DFT results

[LDA] lead magnesium sulfide PbMgS2 [#160], at 4 gigapascals: lattice constant a = 3.895 Å, lattice constant c = 22.70 Å, calculated density = 4.938 g/cm³, average nearest-neighbor distance = 2.456 Å, shortest Pb nearest-neighbour distance = 2.680 Å, maximum first-shell Pb–neighbour separation r_max = 2.680 Å
[MACE-MPA-0 (machine-learned potential)] NiCoGeSi [#4]: volume per atom = 11.7 Å³ per atom
[r2SCAN+D3(BJ)] W4S3Se4Te [#8], uniaxial strain ε = -1.6% along [010]: theoretical energy band gap = 1.04 eV
[MACE-MPA-0 (machine-learned potential)] ThPt intermetallic [#63]: bulk elastic modulus = 115 GPa
[LDA] rock-salt scandium nitride: volume per atom = 10.9 Å³ per atom; vs measured: volume 11.39 Å³/atom (diffraction)
[PBEsol] AgZr2 intermetallic [#139]: electronic DOS in a window of about ±0.2 eV centered on the Fermi energy = 0.645 states/eV per atom, average band velocity magnitude at E_F = 4.174 10⁵ m/s
[PBE] Si2CGe [#115], -2% (001) biaxial strain: electronic DOS in a window of about ±0.2 eV centered on the Fermi energy = 0.238 states/eV per atom, average in-plane normal stress (+ tensile, − compressive) = -4.060 GPa
[LDA] Ni3PtGe2Si2 [#6]: electronic DOS in a window of about ±0.2 eV centered on the Fermi energy = 0.287 states/eV per atom
[PET-OMat-S (machine-learned potential)] RbGeBr3 [Pm-3m], at 2 GPa: polycrystalline longitudinal elastic wave velocity v_l = 3.494 km s⁻¹, aggregate shear-wave velocity V_S = 1.847 km s⁻¹, Debye temperature Θ_D from the average sound velocity = 193.2 K
[r2SCAN+rVV10] zirconium tantalum niobium nitride Zr2TaNbN4 [#25], +2% (001) biaxial strain: theoretical energy band gap = 0.00 eV
[MACE-MPA-0 (machine-learned potential)] PbCuO2 [P4/nmm] (remark: doubtful: it includes the strain energy of another functional's geometry): ΔE_f = -0.85 eV/atom
[PBEsol] lithium calcium germanate (Li2CaGeO4) [#121], -1.5% (001) biaxial strain: lattice constant a = 5.049 Å, lattice constant c = 6.734 Å, calculated density = 3.687 g/cm³, average nearest-neighbor distance = 1.881 Å, shortest O nearest-neighbour distance = 1.768 Å, maximum first-shell O–neighbour separation r_max = 1.942 Å; vs measured: unstrained Li2CaGeO4 (I-42m): a = 5.141, c = 6.595 Å (diffraction)
[AM05] dimanganese phosphide (Mn2P) [#189], ferromagnetic order: volume per atom = 11.1 Å³ per atom; vs measured: Mn2P (P-62m): volume 12.26 Å³/atom (diffraction)
[PBE0@PBE] MgB2Cl8 [#164], same cell size and shape as MgB2Br8: theoretical energy band gap = 5.02 eV
[PBEsol] hafnium zirconium niobium nitride HfZr2Nb2N5 [#8], uniaxial strain ε = +1.5% along [010]: electronic DOS in a window of about ±0.2 eV centered on the Fermi energy = 0.318 states/eV per atom, uniaxial tensile stress (negative in compression) = 5.823 GPa
[HSE06@PBE] Mg4GeHfO8 [#156]: theoretical energy band gap = 5.07 eV
[PBE] AgAl [R-3m]: c-axis resistivity–mean free path product = 10.84 10⁻¹⁶ Ω m²
[PET-OMat-S (machine-learned potential)] Co2AgAl intermetallic [#225]: ΔE_f = 0.08 eV/atom
[PBE0] rubidium sodium bromide Rb3Na2Br5 [#139], same cell size and shape as K3Na2Br5: theoretical energy band gap = 5.92 eV
[HSE06+D3(BJ)] CdZn2O3 [P3m1]: theoretical energy band gap = 1.52 eV
[MACE-MPA-0 (machine-learned potential)] Ta2RuFePb4O12 [#139], -3% [100] uniaxial strain, lateral dimensions fixed: E_strain = 10.55 meV per atom, uniaxial tensile stress (negative in compression) = -8.772 GPa
[SevenNet-0+D3(BJ) (machine-learned potential)] magnesium zinc oxide MgZn2O3 [#11]: energy relative to the ordered P2/m structure = 1.092 meV per atom
[GW (G0W0@PBE)] cubic strontium zirconate [#221], at 6 gigapascals: theoretical energy band gap = 5.05 eV
[r2SCAN] zirconium ruthenium nitride ZrRuN2 [#166], strained +3.6% in shear between [0001] and [1-100]: E_strain = 9.013 meV per atom, shear stress = 7.561 GPa